First-principles data

CuInSSe (P3m1, No. 156) | DFT-PBE | average volume per atom 23.9 Å^3/atom
hawleyite (cadmium(II) sulfide) | RPBE | average volume per atom 27.2 Å^3/atom [measured: volume = 24.81 Å³/atom (diffraction)]